Benchmark for CsNiCl3 (P63/mmc)

### Lattice constant c
| source | value | notes |
|---|---|---|
| PBEsol | 5.844 Å | calculated |
| PBE | 6.013 Å | calculated |
| r2SCAN | 5.931 Å | calculated |
| measured | 5.94 Å | BaNiO3 type |
| measured | 5.909 Å | 100 K, diffraction |

### Curie-Weiss temperature
| source | value | notes |
|---|---|---|
| r²SCAN+U+rVV10 | -18 K | calculated |
| measured | -69 K | magnetic susceptibility |

### Bulk modulus
| source | value | notes |
|---|---|---|
| r²SCAN+rVV10 | 22.8 GPa | calculated |
| r²SCAN+U+rVV10 | 22.6 GPa | calculated |
| r²SCAN+U | 19 GPa | calculated |
| PBE | 14.75 GPa | calculated |
| PET-OMat-S (machine-learned potential) | 15.99 GPa | calculated |
| measured | 22 GPa | 295 K, from ultrasonic elastic constants |